r2SCAN+rVV10 predicts that monoclinic SnPt₂SeS₂ [C2/m, #12] has a cell volume per atom of 20.5 Å3/atom.
MACE-MPA-0 (machine-learned potential) predicts that triclinic Fe₃AlInSi₃ [P-1, #2] ((001) in-plane biaxial strain of +1%) has a cell volume per atom of 13.1 Å3/atom.
rev-vdW-DF2 gives MnGeTe3 [R-3] (spins alternating (0001) planes) a cell volume per atom of 27.2 Å3/atom.
HSE06 gives trigonal Li₂TeF₆ [P312, #149] a cell volume per atom of 12.2 Å3/atom.
HSE12 gives In4GaN5 [I-4] (+1.2% biaxial strain in the (001) plane) a cell volume per atom of 14.6 Å3/atom.
HSEsol predicts that tetragonal La₂Pt₅Si₂ [P4/mmm, #123] has a cell volume per atom of 18.1 Å3/atom.
HSE06 predicts that hexagonal Na₃Eu₃Sb₂Bi [P-62m, #189] has a cell volume per atom of 31.4 Å3/atom.
r2SCAN predicts that tetragonal Pb₆Zn₂TeSSe₆ [I4mm, #107] has a cell volume per atom of 27.7 Å3/atom.
PET-OMat-S (machine-learned potential) gives hexagonal PtNi₃SiGe [P-6m2, #187] a cell volume per atom of 12.7 Å3/atom.
r2SCAN+rVV10 gives rhombohedral MgCoNi₃O₈ [R-3m, #166] ((11-20) in-plane biaxial strain of +3%) a cell volume per atom of 10.3 Å3/atom.
Stillinger-Weber (force field) predicts that rhombohedral ordered Cd₀.₇₅Hg₀.₂₅Se [R3m, #160] has a cell volume per atom of 27.8 Å3/atom.
r2SCAN predicts that rock-salt cadmium monoxide ((001) in-plane biaxial strain of +0.8%) has a cell volume per atom of 13.3 Å3/atom. In experiments on unstrained CdO (Fm-3m), the volume is 12.94 Å³/atom (diffraction).
r2SCAN predicts that rhombohedral GeSc₂Se₂Te₂ [R-3m, #166] has a cell volume per atom of 30.0 Å3/atom.
HSE06 gives triclinic Cu₂ZnGeS₃Te [P1, #1] (under 4 GPa) a cell volume per atom of 19.7 Å3/atom.
r2SCAN predicts that rhombohedral SnPb₄Se₅ [R-3m, #166] has a cell volume per atom of 29.0 Å3/atom.
r2SCAN+D3(BJ) gives C6FCl2N3O6 [C2] (at 1.5 GPa) a cell volume per atom of 13.1 Å3/atom.
r2SCAN+D3(BJ) predicts that 4Hb-tantalum disulphide ([1-100] axis strained uniaxially by -3%) has a cell volume per atom of 18.9 Å3/atom. Measurements on unstrained TaS2 (Fmm2) find a volume of 35.06 Å³/atom (diffraction).
r2SCAN gives Zr2Au4Ag3 [C2/m] a cell volume per atom of 18.2 Å3/atom.
rev-vdW-DF2 predicts that 1T-VS2 [P-3m1] (at 4.5 GPa) has a cell volume per atom of 15.5 Å3/atom.
PBEsol predicts that Heusler MnCo₂Si [Fm-3m, #225] ((111) in-plane biaxial strain of +1%) has a cell volume per atom of 10.9 Å3/atom. When unstrained MnCo2Si (Fm-3m) is measured, the volume is 11.09 Å³/atom (diffraction).
SevenNet-l3i5 (machine-learned potential) predicts that tetragonal TiAu₂Al [P4/mmm, #123] (remark: doubtful: it relaxed to a cell whose proportions differ from the given one's by over 8%) has a cell volume per atom of 16.9 Å3/atom.
PET-OMat-S (machine-learned potential) predicts that monoclinic Zr₄Li [C2/m, #12] has a cell volume per atom of 21.5 Å3/atom.
rVV10 predicts that monoclinic molybdenum(IV) selenide [C2/m, #12] has a cell volume per atom of 21.6 Å3/atom.
HSE06 gives PtCuGaMg [F-43m] a cell volume per atom of 14.7 Å3/atom.
PBEsol predicts that orthorhombic MnCo₂Al₂Ga₂ [F222, #22] has a cell volume per atom of 12.9 Å3/atom.
PBEsol predicts that trigonal TiRuPt₂Si₅ [P3m1, #156] ([0001] axis strained uniaxially by -1.5%) has a cell volume per atom of 15.8 Å3/atom.
r2SCAN gives Ba2SrCdTe4 [Imma] (Imma order with 46% unlike pairs) a cell volume per atom of 38.4 Å3/atom.
r2SCAN gives orthorhombic RuIr [Pmma, #51] a cell volume per atom of 13.9 Å3/atom.
PET-OMAD-S+D3(BJ) (machine-learned potential) predicts that monoclinic C₃H₉ClSi [P2₁/m, #11] has a cell volume per atom of 10.2 Å3/atom. In experiments on it, the volume is 11.72 Å³/atom (157 K, diffraction).
OFR2 gives HgSbP [R3m] (remark: doubtful: it relaxed to a cell whose proportions differ from the given one's by over 8%) a cell volume per atom of 28.0 Å3/atom.
PBEsol predicts that antiperovskite Ba3SnO [Pm-3m] (-1.5% uniaxial strain along [001]) has a cell volume per atom of 31.0 Å3/atom. Experimentally, unstrained Ba3SnO (Pm-3m) has a volume of 32.34 Å³/atom (diffraction).
SevenNet-0 (machine-learned potential) predicts that tetragonal ScTiHf₂Pd₁₂ [I4/mmm, #139] ([100] axis strained uniaxially by -0.5%) has a cell volume per atom of 15.9 Å3/atom.